When Sb2Se2Te (R-3m) (+2% uniaxial strain along [11-20]) is calculated with LDA, the energy relative to the unstrained structure is 1.962 meV/atom and the longitudinal stress in uniaxial tension (+) or compression (−) is 1.171 GPa.

When TaPd (P4/nmm) (+2% uniaxial strain along [100]) is calculated with WC, the mean density of states in a window of roughly ±0.2 eV centred on EF is 0.581 states/eV per atom and the mean Fermi velocity ⟨vF⟩ is 4.296 10⁵ m/s.

When NpCuNO (P4/nmm) is calculated with LDA, the formation energy from the elements is -1.18 eV atom⁻¹.

We ran PBEsol on MgTl2P2 (P63/mmc) and found that its bulk elastic modulus is 51 GPa.

We ran r²SCAN on Ni4Pd3 (I4/mmm) (on the lattice of Ni4Ag3) and found that its total magnetic moment per atom is 0.58 μ_B/atom.

We ran HSE06+D3 on H8TiN2F6 (P-3m1) (at 2 GPa) and found that its cell volume per atom is 7.9 Å3/atom. In the lab, H8TiN2F6 (P-3m1) at ambient pressure shows a volume of 8.39 Å³/atom (diffraction).

We ran HSE06 on CMn2 (P-3m1) and found that its computed E_gap is 0.00 eV.

We ran MACE-MPA-0 (machine-learned potential) on Ca3CrO6 (R3) and found that its elastic constant C44 is 24.13 GPa, its Voigt-Reuss-Hill Poisson ratio ν_VRH is 0.349, its aggregate compressional wave velocity VP is 5.764 km/s, its shear sound speed (polycrystalline) is 2.777 km/s and its Debye temperature derived from elastic moduli is 394.7 K.

When HfOCl2 (R3m) (at 0.5 GPa) is calculated with HSE03, the computed lowest direct band-gap energy E_dir is 4.050 eV.

We ran r2SCAN+rVV10 on Pb2Hg4SSe5 (P3m1) and found that its cell volume per atom is 31.3 Å3/atom.

When YWO4 (Cmmm) is calculated with SevenNet-l3i5 (machine-learned potential), the Voigt–Reuss–Hill shear modulus is 64.17 GPa, the Hill-averaged Young's modulus is 170.6 GPa, the Voigt-Reuss-Hill Poisson ratio ν_VRH is 0.329, the aggregate compressional wave velocity VP is 6.072 km/s, the shear sound speed (polycrystalline) is 3.066 km/s and the Debye temperature derived from elastic moduli is 428.2 K.

When Ba5YC6 (C2/m) is calculated with PBEsol, the avg. 1NN shell distance (C site) is 2.418 Å.